Relaxed structures from a DFT study of 2H-WS2 (P63/mmc) with Tc on 4.17% of the W sites (7.7×10²⁰ cm⁻³); bulk layered crystal, periodic array of neutral dopants, at the undoped r2SCAN+rVV10 lattice

They can include metastable forms, forms that only their symmetry keeps from distorting, and reference structures, such as a clean host or a free molecule. Many lattices were held, and may come from another functional.

A doped cell (48 S, 1 Tc and 23 W atoms, net moment 1 μB), relaxed in r2SCAN+rVV10 on the undoped crystal's lattice:
72
Lattice="0 -10.9829 0 -9.5115 -5.4914 0 0 0 -12.4942" pbc="T T T"
S -1.625 -4.599 -10.955
S -7.929 -15.549 -10.945
S -9.508 -12.799 -10.932
S -6.341 -12.801 -10.937
S -4.749 -10.075 -10.945
S -1.574 -10.074 -10.937
S -7.95 -10.028 -10.904
S -9.489 -7.362 -10.904
S -6.323 -7.311 -10.942
S -3.172 -7.334 -10.937
S -4.767 -4.571 -10.937
S -3.156 -1.834 -10.932
W -9.509 -14.638 -9.371
W -6.352 -14.635 -9.371
W -7.92 -11.879 -9.371
W -4.749 -11.899 -9.371
W -3.168 -9.167 -9.371
W -6.3 -9.124 -9.371
W -7.881 -6.385 -9.371
W -4.753 -6.405 -9.371
W -1.602 -6.401 -9.371
W -3.174 -3.678 -9.371
Tc -0.111 -3.725 -9.371
W -1.565 -0.919 -9.371
S -7.929 -15.549 -7.796
S -9.508 -12.799 -7.81
S -6.341 -12.801 -7.805
S -4.749 -10.075 -7.796
S -1.574 -10.074 -7.805
S -7.95 -10.028 -7.837
S -9.489 -7.362 -7.837
S -6.323 -7.311 -7.799
S -3.172 -7.334 -7.805
S -4.767 -4.571 -7.805
S -1.625 -4.599 -7.786
S -3.156 -1.834 -7.81
S -7.93 -11.899 -4.69
S -4.76 -11.901 -4.689
S -6.346 -9.155 -4.69
S -3.174 -9.155 -4.689
S -0.004 -9.154 -4.689
S -7.931 -6.41 -4.69
S -4.76 -6.409 -4.689
S -1.59 -6.409 -4.69
S -6.345 -3.663 -4.689
S -3.175 -3.663 -4.69
S -0.005 -3.664 -4.69
S -1.588 -0.918 -4.69
W -6.345 -12.815 -3.124
W -7.931 -10.07 -3.124
W -4.76 -10.07 -3.124
W -1.589 -10.07 -3.124
W -6.345 -7.324 -3.124
W -3.174 -7.324 -3.124
W -0.004 -7.324 -3.124
W -7.93 -4.579 -3.124
W -4.76 -4.578 -3.124
W -1.589 -4.579 -3.124
W -3.174 -1.833 -3.124
W -0.004 -1.834 -3.124
S -7.93 -11.899 -1.557
S -4.76 -11.901 -1.558
S -6.346 -9.155 -1.557
S -3.174 -9.155 -1.558
S -0.004 -9.154 -1.558
S -7.931 -6.41 -1.557
S -4.76 -6.409 -1.558
S -1.59 -6.409 -1.557
S -6.345 -3.663 -1.558
S -3.175 -3.663 -1.557
S -0.005 -3.664 -1.557
S -1.588 -0.918 -1.557

A doped cell (48 S, 1 Tc and 23 W atoms, net moment 0.6 μB), relaxed in r2SCAN+rVV10 on the undoped crystal's lattice:
72
Lattice="0 -10.9829 0 -9.5115 -5.4914 0 0 0 -12.4942" pbc="T T T"
S -7.929 -15.557 -10.938
S -6.338 -12.813 -10.938
S -7.936 -10.062 -10.922
S -4.755 -10.071 -10.938
S -1.583 -10.065 -10.938
S -6.345 -7.324 -10.937
S -3.174 -7.321 -10.938
S 0 -7.317 -10.937
S -4.757 -4.58 -10.938
S -1.576 -4.571 -10.922
S -3.166 -1.833 -10.937
S 0 -1.841 -10.922
W -7.922 -11.904 -9.371
W -4.751 -11.901 -9.371
W -1.589 -11.892 -9.371
W -6.334 -9.153 -9.371
W -3.17 -9.152 -9.371
W 0 -9.147 -9.371
W -7.923 -6.4 -9.371
W -4.761 -6.41 -9.371
W -1.589 -6.413 -9.371
W -6.341 -3.661 -9.371
W -3.178 -3.661 -9.371
Tc 0 -3.661 -9.371
S -7.929 -15.557 -7.803
S -6.338 -12.813 -7.803
S -7.936 -10.062 -7.819
S -4.755 -10.071 -7.803
S -1.583 -10.065 -7.803
S -6.345 -7.324 -7.805
S -3.174 -7.321 -7.803
S 0 -7.317 -7.805
S -4.757 -4.58 -7.803
S -1.576 -4.571 -7.819
S -3.166 -1.833 -7.805
S 0 -1.841 -7.819
S -7.926 -11.897 -4.691
S -4.756 -11.898 -4.69
S -6.342 -9.153 -4.691
S -3.17 -9.152 -4.689
S 0 -9.152 -4.69
S -7.927 -6.407 -4.691
S -4.756 -6.407 -4.69
S -1.585 -6.406 -4.691
S -6.341 -3.661 -4.689
S -3.17 -3.661 -4.691
S 0 -3.661 -4.69
S -1.584 -0.916 -4.691
W -6.341 -12.813 -3.124
W -7.927 -10.067 -3.124
W -4.756 -10.067 -3.124
W -1.585 -10.068 -3.124
W -6.342 -7.322 -3.124
W -3.17 -7.322 -3.124
W 0 -7.321 -3.124
W -7.926 -4.577 -3.124
W -4.755 -4.576 -3.124
W -1.585 -4.576 -3.124
W -3.17 -1.831 -3.124
W 0 -1.831 -3.124
S -7.926 -11.897 -1.557
S -4.756 -11.898 -1.558
S -6.342 -9.153 -1.557
S -3.17 -9.152 -1.558
S 0 -9.152 -1.558
S -7.927 -6.407 -1.557
S -4.756 -6.407 -1.558
S -1.585 -6.406 -1.557
S -6.341 -3.661 -1.558
S -3.17 -3.661 -1.557
S 0 -3.661 -1.557
S -1.584 -0.916 -1.557
